DFT results

Mo3Ir in Pmm2, on the lattice of Ru3Ir
functional: PBE
N(E) within ~0.2 eV of E_F: 1.016 states/eV per atom

orthorhombic TaNbAs2 in #44, -1% biaxial strain in the (001) plane
functional: PBEsol
frequency of the lowest Γ-point optical mode (negative values denote imaginary frequencies): 134.8 cm-1

CdZn2In2O6 in R3m
functional: PBEsol
ΔH_f: -1.4 eV per atom

wurtzite SnC in #186, +1.5% biaxial strain in the (0001) plane, other dimensions held
functional: PW91
average electron effective mass: 0.06 mₑ

monoclinic Lu2Si2O7 in #12, +2.4% uniaxial strain along [100]
functional: PBEsol
frequency of the lowest Γ-point optical mode (negative values denote imaginary frequencies): 87.85 cm-1
mean high-frequency relative permittivity: 3.329
long-wavelength index of refraction (isotropic average): 1.824
measured: Lu2Si2O7 (C2/m): refractive index 1.74 (Ce-doped)

hexagonal VN in #187, on the lattice of NbN
functional: PW91
remark: doubtful
N(E) within ~0.2 eV of E_F: 0.203 states/eV per atom

monoclinic Ti2Pt2S7Se in #8
functional: PBEsol
atomic volume: 19 Å³/atom

TeO2 in P42/mnm
functional: r2SCAN
theoretical E_gap: 0.0 eV
measured: TeO2 (α, P41212): optical gap 3.75 eV

tetragonal CsSnClI2 in #123, at 4 GPa
functional: PBE
atomic volume: 38 Å³/atom

cubic RbPbCl3, at 0.5 GPa
functional: HSE06@PBE
theoretical minimum direct band gap: 2.521 eV

cubic CsPbBr3 in #221, -0.75% biaxial strain in the (001) plane
functional: AM05
orientationally averaged effective hole mass (harmonic average): 0.150 mₑ
strain energy: 0.835 meV atom⁻¹
avg. in-plane stress (+ = tension): -0.431 GPa
measured: unstrained CsPbBr3 (Pnma): hole mass 0.24 m_e (single crystal, angle-resolved photoelectron spectroscopy)

hexagonal Pd3Pt3GeSi2 in #174, on the lattice of Pd3Ni3GeSi2
functional: PBEsol
mean nearest-neighbor separation: 2.354 Å
mean bond length between the Pt site and its 4 nearest neighbours: 2.333 Å

orthorhombic Ti2NbVO8 in #71, -2.4% biaxial strain in the (010) plane
functional: PET-OMat-S (machine-learned potential)
atomic volume: 11 Å³/atom

orthorhombic HfTi2VS8 in #47, +2% biaxial strain in the (100) plane
functional: HSE06
maximum local spin moment: 1.523 Bohr magnetons

orthorhombic Mn3FePd3Ni in #44, +1.5% uniaxial strain along [100]
functional: PET-OMat-S (machine-learned potential)
remark: not the ground state
atomic volume: 14 Å³/atom

B2 BeCo
functional: PBEsol
atomic volume: 9 Å³/atom
measured: volume 8.85 Å³/atom (diffraction)